DFT results

HSE06+D3 predicts that CS₂ in Pnma, No. 62 (under 2 GPa) has a volume of 23 Å3/atom. DFT (PBEsol) gives Zr5TaSi4 in P4/m (+2.4% biaxial strain in the (001) plane) a volume of 18 Å3/atom. DFT (r2SCAN) predicts that HfTi₂VO₈ in C222, No. 21 (biaxial ε_∥ = +0.8%, (100) plane) has a volume of 12 Å3/atom. PET-OMat-S (machine-learned potential) gives Ba₃NbFe₂S₉ in P-3m1, No. 164 (under 1 GPa) a volume of 22 Å3/atom. vdW-DF3-opt1 gives Au₄CuBi₄ in I-42m, No. 121 (under 2 GPa) a volume of 23 Å3/atom. PET-OMat-S (machine-learned potential) gives Au₈Zn₂Al in C2/m, No. 12 (biaxial ε_∥ = -1%, (100) plane) a volume of 17 Å3/atom. hybrid DFT (HSE06) predicts that W3CAs in Cmcm has a volume of 14 Å3/atom. PET-OMat-S (machine-learned potential) predicts that Sr₂AlNbO₆ in Fm-3m, No. 225 has a volume of 12 Å3/atom. HISS predicts that WCo2 in C2/m (at 12 GPa) has a volume of 11 Å3/atom. MEAM (force field) predicts that Ni3Ti-type TiPt₃ has a volume of 15 Å3/atom. In the lab, TiPt3 (P-3m1) shows a volume of 14.61 Å³/atom (diffraction). hybrid DFT (HSE06) gives Ta₄Ni₃ in P6/mmm, No. 191 a volume of 15 Å3/atom. r2SCAN+SOC predicts that ZnTa₄In₅ in P4/mmm, No. 123 has a volume of 19 Å3/atom.